Simulation summary

Within PBEsol+SOC, Os substituting for U in Ba2UZnO6 (Fm-3m) (1 in 4) (remark: doubtful: the moment doesn't fit the electron count, so bands are partly filled on this k-mesh) is found to have a net spin moment of the cell of 1.807 μB, a largest spin moment on one atom of 1.050 μB and a largest orbital moment on one atom, in size of 0.578 μB.
the (001) Sb5Se8 surface (F-43m, cubic) (film 11.7 angstroms in thickness) was studied in PBEsol, where its work function equals 4.8 eV.
Within r2SCAN, V_Y^{0} in ordered YTa0.5Nb0.5Si (P-4m2, tetragonal) (simulation box of 24 atoms) is found to have a mean outward shift of the defect site's first shell of neighbours of -0.001 Å and a largest shift of a host atom of 0.050 Å.
Experiment gives MgCr2O4 (I41/amd) an ordered moment of 1.94 μB (for Cr, neutron diffraction). Within r2SCAN+rVV10, CaTi2O4-type magnesium chromite (remark: not the ground state) is found to have a largest spin moment on one atom of 2.544 μB.
In the lab, RbMoPO5Cl (P4/nmm) shows an ordered moment of 0.53 μB (for Mo, at 1.5 K, by neutron diffraction, on a powder). Within HSE06, RbMoPO5Cl (P4/nmm, tetragonal) is found to have a largest spin moment on one atom of 0.908 μB.
Bi_S in stannite Ag2CdSnS4 (sublattice concentration 1/16) was studied in PET-OMat-S (machine-learned potential), where its substitution energy equals 1.7 eV.
Within r2SCAN, the (001) PbClBr surface (Pnma, orthorhombic) (film 13.7 angstroms in thickness) (remark: doubtful: the cell, or its vacuum, may be too small for this result) is found to have a surface energy of 0.2 J/m2.
The (100) surface of PdTe5 (P2/m) (15.3 Å film) was studied in r2SCAN, where its calculated band gap equals 0.0 eV.
Within BEEF-vdW, Rb4In4PoTe3 (Cm, monoclinic) (remark: doubtful: it includes the strain energy of another functional's geometry) is found to have an energy of mixing from RbInPo and RbInTe in the Cmcm structure of 1.131 meV/atom.
the (10-10) La4In3 surface (R-3, rhombohedral) (film 8.4 angstroms in thickness) was studied in LDA (remark: doubtful: it includes the strain energy of another functional's geometry), where its surface energy equals 0.9 J/m2.
V_Sc^{0} in Sc4TiAs5 (I4/m, tetragonal) (40-site supercell, all Δμ = 0 relative to the elemental phases) was studied in LDA (remark: doubtful: it includes the strain energy of another functional's geometry), where its defect formation energy equals 4.6 eV.
O_i^{0} in V2IrC (P63/mmc, hexagonal) (simulation box of 32 atoms) was studied in r2SCAN, where its density of states within about 0.4 eV of the Fermi level equals 0.586 states/eV per atom.
Within optB86b-vdW, V_Ga^{0} (site 2 of 2) in Ga2B3N5 (Cm, monoclinic) (30-site supercell, all Δμ = 0 relative to the elemental phases) (remark: doubtful: it includes the strain energy of another functional's geometry) is found to have a defect formation energy of 4.9 eV.
ZrCuGa (Pnma, orthorhombic) was studied in LDA, where its density of states within about 0.4 eV of the Fermi level equals 0.691 states/eV per atom.
Within r2SCAN, the (100) Mo2CoB2 surface (Immm, orthorhombic) (film 6.3 angstroms in thickness) is found to have a density of states within about 0.2 eV of the Fermi level of 0.611 states/eV per atom.
V_O^{0} (4-fold site) in Ca2BiSbO6 (R3, rhombohedral) (40-site supercell, all Δμ = 0 relative to the elemental phases) was studied in HSE06 (remark: doubtful: it includes the strain energy of another functional's geometry), where its defect formation energy equals 4.1 eV.
Within HSE06, Zn_Ni in BaNi2Al9 (P6/mmm, hexagonal) (sublattice concentration 1/4) is found to have a density of states within about 0.4 eV of the Fermi level of 0.349 states/eV per atom.
Within HSE06, the (110) ScHfRuCo surface (P4mm, tetragonal) (film 4.5 angstroms in thickness) (remark: doubtful: it includes the strain energy of another functional's geometry) is found to have a surface energy of 2.2 J/m2.
A neutral Zr-on-Au antisite in Zr2AuAg (P4mm) (32-atom cell) was studied in HSE06, where its density of states within about 0.4 eV of the Fermi level equals 0.522 states/eV per atom.
Zr_Hf in HfTa5C6 (P-3m1, trigonal) (sublattice concentration 1/4) was studied in HSE06, where its substitution energy equals 0.1 eV.
Within HSE06, Cu2HfSe3 (C2/m, monoclinic) is found to have a volume of 21 Å³/atom.
Within r2SCAN, W_Ta^{0} in TaW5Mo2 (Pbam, orthorhombic) (32-site supercell, all Δμ = 0 relative to the elemental phases) is found to have a defect formation energy of 0.5 eV.
the (010) ordered Cs0.75Na0.25Te surface (Immm, orthorhombic) (film 6.5 angstroms in thickness) was studied in r2SCAN, where its surface energy equals 0.2 J/m2.
Within HISS, the (100) Co3Pd surface (I4/mmm, tetragonal) (film 5.4 angstroms in thickness) is found to have a calculated band gap of 0.0 eV.
Ru2P3N (Pm, monoclinic) was studied in MACE-MPA-0 (machine-learned potential), where its shear modulus (Hill average) equals 68.08 GPa, its Young's modulus (Hill average) equals 177.0 GPa, its highest zone-centre vibration of the computed cell equals 348.1 cm⁻¹, its energy of mixing from RuN2 and RuP2 in the Pnnm structure equals 141.9 meV/atom, its Poisson's ratio (Hill average) equals 0.300 and its longitudinal speed of sound in a polycrystal equals 6.090 km/s.
Within BLYP, the (110) CdSn3Se4 surface (P4/mmm, tetragonal) (film 5.9 angstroms in thickness) is found to have an electron affinity of 3.4 eV.
Within r2SCAN+rVV10, Sb_Te in a sheet of WSTe (sublattice concentration 1/12) (remark: doubtful) is found to have a work function of 5.1 eV.
Within SG4, Sn_Ga in LaIr2Ga2 (I4/mmm, tetragonal) (sublattice concentration 1/10) is found to have a density of states within about 0.4 eV of the Fermi level of 0.463 states/eV per atom.
In substituting for Ge in Sc4Ge2O (I4/mmm) (1 in 10) was studied in r2SCAN, where its density of states within about 0.4 eV of the Fermi level equals 0.741 states/eV per atom.
Within HSE06, Sc3CoAl3Sn2 (P-62m, hexagonal) (remark: doubtful: it includes the strain energy of another functional's geometry) is found to have an energy of formation of -0.6 eV/atom.
Within mTASK, KBaVF6 (P3m1, trigonal) is found to have a largest spin moment on one atom of 1.977 μB.
Within PBEsol, Bi_Sb in Mg3Pd4Sb (R-3m, rhombohedral) (sublattice concentration 1/4) is found to have a substitution energy of 0.7 eV.